{"compound": "B1 Mn2", "space_group": "I4/mcm", "system": "+2% (100) biaxial strain", "method": "AM05", "volume [A^3/atom]": 8.7, "experimental value": "unstrained B1 Mn2 (I4/mcm): volume 9.29 Å³/atom (diffraction)"}
{"compound": "Ga1 Pt1 Sr1", "space_group": "P-6m2", "method": "r2SCAN+SOC", "volume [A^3/atom]": 24.3}
{"compound": "Cl3 Cr1", "space_group": "R-3c", "method": "DFT (PBEsol)", "volume [A^3/atom]": 19.5, "experimental value": "Cl3 Cr1 (P3212): volume 22.60 Å³/atom (diffraction)"}
{"compound": "Na2HgSe2", "space_group": "I4/mmm", "system": "-0.8% biaxial strain in the (001) plane", "method": "PET-OMat-S (machine-learned potential)", "volume [A^3/atom]": 30.2}
{"compound": "At1 Cd2 P1", "space_group": "I-42d", "method": "DFT (r2SCAN)", "volume [A^3/atom]": 33.3}
{"compound": "α-O", "system": "external pressure of 1.5 GPa", "method": "BLYP+D3", "volume [A^3/atom]": 14.6}
{"compound": "P2 W1", "space_group": "Cmc2_1", "system": "+2% (100) biaxial strain", "method": "DFT (r2SCAN)", "volume [A^3/atom]": 15.2, "experimental value": "unstrained P2 W1 (Cmc21): volume 14.64 Å³/atom (diffraction)"}
{"compound": "Ti2MoAlN2", "space_group": "Imm2", "method": "PET-MAD-S 1.6 (machine-learned potential)", "volume [A^3/atom]": 12.0}
{"compound": "ordered SrS0.5Se0.5", "space_group": "R-3m", "method": "PET-OMAD-S (machine-learned potential)", "volume [A^3/atom]": 28.2}
{"compound": "Ni1 Si2", "space_group": "Cmce", "method": "DFT (r2SCAN)", "volume [A^3/atom]": 12.6, "experimental value": "Ni1 Si2 (Fm-3m): volume 13.17 Å³/atom (diffraction)"}
{"compound": "Ba1 Hf1 N2", "space_group": "P4/nmm", "method": "DFT (r2SCAN)", "volume [A^3/atom]": 17.8}
{"compound": "Pb6S5Se", "space_group": "C2/m", "method": "PET-MAD-S 1.6 (machine-learned potential)", "volume [A^3/atom]": 27.2}